Computed values

In experiments on CdGeAs2 (I-42d), the formation enthalpy is -64.8 kJ/mol. WC predicts that CdGeAs2 (Aem2) (remark: doubtful: it includes the strain energy of another functional's geometry) has a ΔHf of -0.02 eV atom⁻¹.

SCC-DFTB (tight binding) predicts that Ag (silver) (Fm-3m) (under uniaxial strain of +2% in the [001] direction) has a D(E) averaged from about 0.2 eV below to about 0.2 eV above EF of 0.337 states/eV per atom, an average vF of 11.66 10⁵ m/s, a strain energy of 0.338 meV atom⁻¹ and a uniaxial stress (tension positive) of 0.408 GPa.

PBEsol predicts that PtSn4 (Ccce) (under uniaxial strain of +1.5% in the [001] direction) has a D(E) averaged from about 0.2 eV below to about 0.2 eV above EF of 0.302 states/eV per atom.

LDA predicts that Sn2CSe6 (C222) (remark: doubtful: it relaxed to a cell whose proportions differ from the given one's by over 8%) has a V/N of 32.1 Å3/atom.

MS2 gives ordered Mg0.5Zn0.5O (P3m1) (P3m1-ordered, unlike-pair fraction 17%) (remark: doubtful: it includes the strain energy of another functional's geometry) a relative energy taking the P3m1 atomic ordering with 33% unlike-species pairs as zero of 2.949 meV atom⁻¹.

LAK gives SrGe2O5 (P-1) a theoretical minimum direct band gap of 3.447 eV.

PBE+U gives clinopyroxene NaVGe2O6 a ΔHf of -2.26 eV atom⁻¹.

RPBE gives BaAl2TiO6 (R32) (remark: doubtful: it includes the strain energy of another functional's geometry) a ΔHf of -2.66 eV atom⁻¹.

Measurements on CuAlO2 (R-3m) find a volume of 10.04 Å³/atom (diffraction). PBE gives 3R-copper aluminum oxide a V/N of 10.3 Å3/atom.

PET-OMat-S (machine-learned potential) predicts that TiIrO3 (R3) (remark: without LO-TO splitting) has a highest-frequency Γ mode without LO–TO splitting of 534 1/cm.

PET-OMAD-S (machine-learned potential) predicts that ordered Ga0.75Al0.25N (P-43m) (under uniaxial strain of -0.5% in the [111] direction) has a V/N of 11.1 Å3/atom.

PBE predicts that Na6AsPO8 (P23) (P = 5 GPa) (remark: doubtful: the cell isn't fully relaxed) has an average electron effective mass of 0.47 m0.

PBEsol predicts that MgZn2Te3 (P3m1) has a ΔHf of -0.53 eV atom⁻¹.

PBE predicts that Sc2AlN3 (I4/mmm) (-2.4% biaxial strain in the (110) plane) has a V/N of 10.3 Å3/atom.

PET-OMat-S (machine-learned potential) predicts that NaPdSi2 (Cmcm) has a ΔHf of -0.23 eV atom⁻¹.

When NbS2Cl2 (C2/m) is measured, the band gap is 1.89 eV (single crystal, 298 K, indirect, optical absorption). PBE gives NbS2Cl2 (C2/m) a theoretical bandgap energy of 1.38 eV.

vdW-DF-C09 predicts that Cu2ScAlO4 (P-3m1) (remark: doubtful) has a hole effective mass (harmonic mean over directions) of 1.157 m0.

HSE06 predicts that Rb4GaVF12 (P-3m1) (under uniaxial strain of +1.5% in the [0001] direction) has a theoretical bandgap energy of 2.83 eV.

MACE-MPA-0 (machine-learned potential) gives ZrSiCSn (Pmn21) a shear modulus (VRH average) of 38.88 GPa, an E_VRH of 101.7 GPa, a νH of 0.308, a speed of sound (longitudinal, polycrystalline) of 4.763 km/s, a transverse elastic wave velocity in the polycrystal of 2.508 km/s and an elastic Debye temperature θD of 326.1 K.

MACE-MPA-0 (machine-learned potential) predicts that ordered YIn0.5Ga2.5 (I4/mmm) has an incompressibility of 62 GPa.

MACE-MPA-0 (machine-learned potential) predicts that TiSnSe4 (Pmc21) (remark: doubtful: it includes the strain energy of another functional's geometry) has a relative energy taking the P3m1 atomic ordering with 0% unlike-species pairs as zero of 7.835 meV atom⁻¹.

MACE-MPA-0 (machine-learned potential) gives Li4CTe6O (P-62m) a V/N of 23.6 Å3/atom.

r2SCAN predicts that CdZn4S5 (P3m1) (+1% biaxial strain in the (0001) plane) has a V/N of 20.9 Å3/atom.

PBEsol predicts that Li3VS4 (P-43m) has a V/N of 25.5 Å3/atom.

non-SCC DFTB (tight binding) gives SiO2 (I4/mmm) (-2% uniaxial strain along [100]) a strain energy of 0.484 meV atom⁻¹ and a uniaxial stress (tension positive) of -0.397 GPa.

MACE-MPA-0 (machine-learned potential) gives RuCo3Si8 (Cmmm) a minimum optical phonon frequency ω_min at the Γ point (imaginary modes negative) of 61.63 1/cm.

PBEsol gives CaTlGaN2 (Cm) a ΔHf of -0.30 eV atom⁻¹.

PET-OMat-S (machine-learned potential) predicts that ZrWN2 (P-6) has a V/N of 11.9 Å3/atom.

PBE predicts that a 2D sheet of Bi2Sb4Te9 (both in-plane lattice constants changed by +1%) has a theoretical bandgap energy of 0.60 eV.

Experimentally, ZrO2 (P42/nmc) has a volume of 11.16 Å³/atom (diffraction). MACE-MPA-0 (machine-learned potential) predicts that tetragonal zirconia has a V/N of 11.8 Å3/atom.

LDA predicts that L21 MnFe2Al (remark: not the ground state) has an average vF of 1.103 10⁵ m/s and a largest atomic spin magnetic moment of 2.102 Bohr magnetons.

Experimentally, unstrained CdP2 (P43212) has a band gap of 2.02 eV (single crystal, 293 K). r2SCAN gives CdP2 (cadmium diphosphide) (I4122) (lattice fixed to that of CdAs2) a theoretical minimum direct band gap of 1.267 eV.